Simulation summary

rev-vdW-DF2 predicts that GeSn2S3Se3 (space group Cm) has an electron effective mass m* of 0.32 m_0.
GW (G0W0 from PBEsol) predicts that 3R-molybdenum diselenide has a calculated band gap E_g of 1.20 eV. Measurements on MoSe2 (R3m) find an optical gap of 1.54 eV (nanostructure, 1 layer, photoluminescence).
DFT (LDA) gives Fe (space group I4/mmm) (+1.6% uniaxial strain along [100], other dimensions held) a net spin moment of 0.00 μB per atom. As measured, Fe (bct, I4/mmm) has a saturation moment per atom of 2.2 μB (40 K, 0.8 nm film on MgO(001), Au capped, polarised neutron reflection).
MACE-MPA-0 (machine-learned potential) predicts that Hg1 Mg1 S3 Zn1 (space group P3m1, no. 156) (-2.4% biaxial strain in the (0001) plane) has a volume per atom of 22.8 A^3/atom.
optB88-vdW predicts that cubic lead zirconium oxide (space group Pm-3m, no. 221) has a G_H of 81.56 GPa, a modulus of elasticity (Hill average) of 209.8 GPa, a second-order elastic constant C11 of 313.5 GPa, a second-order elastic constant C12 of 88.19 GPa and a second-order elastic constant C44 of 65.56 GPa. When PbZrO3 (Pm-3m) is measured, the C11 is 180 GPa (cubic perovskite, single crystal, paraelectric phase, just above Tc, slightly clamped, Brillouin light scattering) and the C44 is 62.6 GPa (cubic perovskite, single crystal, paraelectric phase, close to the antiferroelectric transition temperature, Brillouin light scattering).
BLYP gives Ni2 Pd1 Pt1 Si4 (space group Pm, no. 6) a DOS near E_F (about ±0.2 eV) of 0.332 states/eV per atom.
DFT (r2SCAN) gives S2 Se1 Zn3 (space group I-4m2, no. 119) (-1.5% biaxial strain in the (001) plane) a perpendicular strain ε_⊥ along the (001) normal of 1.695 %.
DFT-PBE gives Al2 As3 Ga3 Sb2 (space group I-4m2, no. 119) (+1.5% uniaxial strain along [110]) a volume per atom of 26.3 A^3/atom.
r²SCAN+rVV10 predicts that Pt3 S2 Se8 Ti2 (space group P-3m1, no. 164) has a DOS near E_F (about ±0.4 eV) of 0.285 states/eV per atom.
DFT (LDA) predicts that Nb2WMoS8 (space group Cm) (-3% uniaxial strain along [001]) has a calculated band gap E_g of 0.00 eV.
DFT (r2SCAN) gives defect chalcopyrite CdAl2S4 (space group I-4) (+1.2% biaxial strain in the (110) plane) an electron effective mass m* of 0.28 m_0.
PET-OMAD-S (machine-learned potential) gives Ruddlesden-Popper Sr3Mo2O7 (space group I4/mmm) a volume per atom of 13.2 A^3/atom.
DFT (LDA) predicts that C7 Si5 (space group Amm2, no. 38) (at 1.5 GPa) has a volume per atom of 11.8 A^3/atom.
DFT-PBEsol gives CaAgGaSb2 (space group P3m1) (+0.5% biaxial strain in the (10-10) plane) a c-axis length of 7.397 Å, a crystal density of 5.838 g/cm3, a mean nearest-neighbor separation of 2.800 Å, a minimum distance from Ga to its nearest neighbors of 2.687 Å, a distance from Ga to its farthest first-shell neighbor of 2.812 Å and a perpendicular strain ε_⊥ along the (10-10) normal of -0.587 %.
PET-MAD-S 1.6 (machine-learned potential) predicts that C1 Ge2 Si2 Sn1 (space group Cm, no. 8) has a volume per atom of 18.7 A^3/atom.
CHGNet 0.3.0 (machine-learned potential) gives N2 Nb1 Ti1 (space group P4/mmm, no. 123) (+2.4% biaxial strain in the (110) plane) a volume per atom of 10.5 A^3/atom.
SevenNet-l3i5 (machine-learned potential) predicts that Co2 Rh3 Ru1 (space group C2/m, no. 12) (+1.2% biaxial strain in the (001) plane) has a volume per atom of 13.4 A^3/atom.
DFT (r2SCAN) predicts that As2 Cu2 Sr1 (space group P-3m1, no. 164) (+2.4% biaxial strain in the (0001) plane, other dimensions held) has a DOS near E_F (about ±0.2 eV) of 0.750 states/eV per atom, a strain-induced change in total energy of 10.24 meV atom⁻¹ and a mean biaxial stress (tension positive) of 3.226 GPa.
DFT-PBE gives strontium aluminum tantalate (space group P4/mmm, no. 123) a hole effective mass m_h* harmonically averaged over directions of 1.320 m_0.
DFT (r2SCAN) predicts that C2 Hf1 Zr1 (space group R-3m, no. 166) (+3% biaxial strain in the (0001) plane) has a DOS near E_F (about ±0.2 eV) of 0.132 states/eV per atom.
DFT (r2SCAN) predicts that H2 Li1 Zn1 (space group P4/mmm, no. 123) has a crystal density of 3.411 g/cm3, a mean nearest-neighbor separation of 1.909 Å, an a-axis length of 3.570 Å, a c-axis length of 2.839 Å and a mean distance d_avg of the 8 nearest atoms from the Li site of 2.281 Å.
PBE+D3(BJ) gives Bi1 Sb5 Te6 (space group P3m1, no. 156) (+0.8% biaxial strain in the (0001) plane) an a-axis length of 4.352 Å, a c-axis length of 23.23 Å, a crystal density of 6.901 g/cm3, a mean nearest-neighbor separation of 3.040 Å, a minimum distance from Te to its nearest neighbors of 3.019 Å and a distance from Te to its farthest first-shell neighbor of 3.401 Å.
DFT-PBE gives Al1 B3 N4 (space group R3m, no. 160) (at 1.5 GPa) a calculated lowest direct bandgap of 3.974 eV.
DFT-PBEsol predicts that H6 La1 O6 Y1 (space group P-6, no. 174) (-2.4% biaxial strain in the (0001) plane) has a calculated band gap E_g of 3.74 eV.